According to DFT-LDA, PtH2Br2 [Cmmm, orthorhombic] has an atomic volume of 17 A^3/atom.

At the r²SCAN level, TiAlSi [P-62m, hexagonal] shows a density of 3.813 g cm⁻³, a mean nearest-neighbour distance of 2.504 Å, an a-axis length of 6.605 Å, a c of 3.560 Å and a mean bond length between the Ti site and its 11 nearest neighbours of 2.796 Å.

At the HSE level, InAlGa2As2Sb2 [Pm, monoclinic] shows a computed VBM–CBM gap of 0.7 eV.

At the DFT-LDA level, BeMgSnSiP4 [I-4, tetragonal] (remark: doubtful: it includes the strain energy of another functional's geometry) shows a ΔEf of -0.3 eV per atom.

According to r²SCAN, Ag2HgSiSSe3 [Cm] has a hole effective mass (harmonic mean over directions) of 0.767 m₀.

At the DD-RSH-CAM level, Ag2CdGeS4 [I-4] (+2.25% biaxial strain in the (001) plane) shows a computed lowest direct band-gap energy E_dir of 2.443 eV. Experiment gives unstrained Ag2CdGeS4 (orthorhombic, Pna2_1, Pna21) a band gap of 2.32 eV.

According to PET-MAD-S 1.6 (machine-learned potential), InGa3AlAs2Sb3 [Cm, monoclinic] (at 3 GPa) (remark: without LO-TO splitting) has a highest optical phonon frequency at Γ of 348 cm^-1.

At the r2SCAN+D3(BJ)-ATM level, Hf2H4Se3S [Cm, monoclinic] shows a computed VBM–CBM gap of 1.0 eV.

According to DFT-LDA, Ga4Se3S [P63mc] (+2.4% biaxial strain in the (0001) plane, other dimensions held) has a computed lowest direct band-gap energy E_dir of 0.472 eV.

According to r²SCAN, ScIn2GaN4 [C2/m] (+3% biaxial strain in the (010) plane) has an a-axis length of 10.89 Å, a b-axis lattice constant of 3.148 Å, a c of 5.710 Å, a density of 6.888 g cm⁻³, a mean nearest-neighbour distance of 2.222 Å and a shortest Ga–neighbor distance in the first coordination shell of 2.164 Å.

At the HSE level, Li3BiS4 [I-42m, tetragonal] shows a ΔEf of -0.8 eV per atom.

At the HSE level, BaAu2SnS2Se2 [C2] shows a computed VBM–CBM gap of 1.8 eV.

At the DSH level, CdH4O2Br2 [C2/m, monoclinic] (on the lattice of MgH4O2Br2) shows a computed lowest direct band-gap energy E_dir of 6.639 eV.

At the optPBE-vdW level, La2GaSi2 [P4/mbm, tetragonal] (remark: doubtful: the k-mesh, or the interpolation on it, may be too coarse) shows a density of states within about 0.2 eV of the Fermi energy of 0.517 states/eV per atom.

According to r²SCAN, SnHfSi2O8 [C2/m] has a hole effective mass (harmonic mean over directions) of 1.516 m₀, a Hill shear modulus of 142.4 GPa, a Young's modulus (Voigt–Reuss–Hill average) of 362.3 GPa, a Poisson's ratio from the Hill-averaged bulk and shear moduli of 0.272 and a longitudinal wave velocity of the polycrystalline aggregate of 8.255 km s⁻¹.

According to r2SCAN+D3(BJ), PbCl4 (lead tetrachloride) [C2/c, monoclinic] (at 1.5 GPa) has an atomic volume of 27 A^3/atom. Experimentally, PbCl4 (C2/c) at ambient pressure has a volume of 30.40 Å³/atom (150 K, diffraction).